{"formula": "TaTiO4", "sg": "I-4m2, No. 119", "case": "uniaxial strain ∥ [100]: -1.5%", "xc": "SevenNet-0 (machine-learned potential)", "mean atomic volume [A^3/atom]": 12.6}
{"formula": "MoVSe2Te2", "sg": "P3m1, No. 156", "xc": "DFT-LDA", "DOS near EF (about ±0.2 eV) [states/eV per atom]": 0.428, "spin polarization ratio near the Fermi energy [%]": -19.04, "maximum local spin moment [μB]": 0.562}
{"formula": "TiNb3N4", "sg": "P-6m2, No. 187", "xc": "PET-OMat-S (machine-learned potential)", "C44 [GPa]": 174.3}
{"formula": "TiHfSr2O6", "sg": "P4/mmm, No. 123", "case": "uniaxial strain ∥ [110]: +1.5%", "xc": "DFT (PBE)", "strain energy Es [meV atom⁻¹]": 2.298, "uniaxial stress (+ tensile, − compressive) [GPa]": 3.987}
{"formula": "PbBeS2", "sg": "R3m", "xc": "DFT-LDA", "mass density [g/cm^3]": 5.451, "average distance from each atom to its closest neighbor [angstrom]": 2.270, "cell parameter a [angstrom]": 3.589, "unit-cell edge length c [angstrom]": 22.96, "mean distance d_avg of the 4 nearest atoms from the Be site [angstrom]": 2.143}
{"formula": "Mg2Sn2S3Se", "sg": "Cm", "xc": "SevenNet-l3i5 (machine-learned potential)", "mean atomic volume [A^3/atom]": 22.7}
{"formula": "VCdO3", "sg": "Cmcm, No. 63", "case": "initial space group Cmcm", "xc": "DFT-LDA", "mean atomic volume [A^3/atom]": 15.7, "observed": "VCdO3 (Pnma): volume 13.39 Å³/atom (diffraction)"}
{"formula": "GaBAsSb", "sg": "R3m, No. 160", "case": "under an applied pressure of 5 GPa", "xc": "PET-OMAD-S (machine-learned potential)", "mean atomic volume [A^3/atom]": 18.3}
{"formula": "SnZr3", "sg": "Fm-3m, No. 225", "case": "uniaxial strain ∥ [111]: +4.5%", "xc": "SevenNet-0 (machine-learned potential)", "mean atomic volume [A^3/atom]": 22.5, "observed": "unstrained SnZr3 (Pm-3n): volume 22.31 Å³/atom (diffraction)"}
{"formula": "MnFeAl2Sn2", "sg": "P-4m2", "xc": "DFT (PBEsol)", "net magnetization [Bohr magnetons per atom]": 0.38}
{"formula": "FeTiBa2O6", "sg": "P4/mmm, No. 123", "xc": "hybrid DFT (HSE06)", "net magnetization [Bohr magnetons per atom]": 0.40}
{"formula": "ordered Si0.5Ge0.5", "sg": "P63/mmc, No. 194", "case": "under an applied pressure of 4.5 GPa", "xc": "PET-OMat-S (machine-learned potential)", "mean atomic volume [A^3/atom]": 17.2}